Computed values

Mn3O4 [I41/amd], Cd substituting for Mn (site 1 of 2), 1 in 12
functional: GGA-PBE
remark: not the ground state
ΔE$_{sub}$: 0.70 eV

Ruddlesden-Popper Ba2SnO4 [I4/mmm]
functional: DFT-LDA
unit cell dimension a: 4.103 Å
c-axis length: 13.12 Å
ρ: 6.877 g/cm3
avg. NN distance r$_{NN}$: 2.206 Å
shortest interatomic distance: 2.048 Å
expt.: a = 4.13, c = 13.27 Å (diffraction); Ba2SnO4 (I4/mmm): density 6.4 g/cm³ (nanostructure, experimental, nanocrystalline powder, hydrostatic in toluene)

YSc$_{2}$Al$_{2}$N$_{5}$ [C2/m], V$_\text{Al}^{×}$, 30-atom supercell
functional: GGA-PBE
remark: doubtful: the moment doesn't fit the electron count, so bands are partly filled on this k-mesh
total spin moment m$_{s}$ of the cell: 0.570 μ_B
largest local magnetic moment (spin contribution): 0.143 μ_B

Li$_{7}$Mg [P$\bar{6}$m2], Zn$_\text{Mg}$, 1 in every 6 substituted
functional: r²SCAN
ΔE$_{sub}$: -0.14 eV

CdSnTe$_{3}$ [R3m]
functional: DFT-LDA
DOS near E$_{F}$ (about ±0.2 eV): 0.558 states/eV per atom

Na3AgIn2 [Fd-3m], neutral In vacancy, 24-atom cell, from the pure elements
functional: SevenNet-l3i5 (machine-learned potential)
defect formation energy: 0.72 eV

wurtzite ZnS [P63mc], (11-20) surface, 7.6 Å film
functional: PBE+D4
remark: doubtful: it includes the strain energy of another functional's geometry
surface energy γ: 0.60 J/m²

Cs$_{4}$TlIn$_{3}$I$_{8}$ [P$\bar{3}$m1]
functional: PET-OMAD-S (machine-learned potential)
elastic Debye temperature θ$_{D}$: 88.99 K

WC-type MoN [P-6m2], (11-20) surface, 7.1 Å film
functional: DFT-LDA
DOS near E$_{F}$ (about ±0.2 eV): 0.690 states/eV per atom

Hg$_{2}$SeTe [Pmc2$_{1}$], (1 1 0) face, 7.7 Å thick film
functional: PET-OMat-S (machine-learned potential)
surface energy γ: 0.08 J/m²

germanium monoselenide, sheet
functional: HSE
valence band maximum below the vacuum level: 4.76 eV

M'-dysprosium tantalate
functional: r²SCAN
remark: not the ground state
net magnetic moment μ: 0.83 μ_B/atom

ZnSnCTe [R3m], (11$\bar{2}$0) face, 7.6 Å thick film
functional: PET-MAD-S 1.6 (machine-learned potential)
surface energy γ: 0.62 J/m²

Mo$_{3}$WPt$_{6}$Au$_{6}$ [I4mm]
functional: r²SCAN
remark: doubtful: it includes the strain energy of another functional's geometry
ΔH$_{f}$: 0.22 eV/atom

Zn2Cl3Br [P3m1]
functional: PET-MAD-S 1.6+D3(BJ) (machine-learned potential)
mean atomic volume: 21.9 Å³ per atom

Ga$_{4}$Te$_{2}$SeS, sheet
functional: GGA-PBE
remark: doubtful
electron affinity: 4.18 eV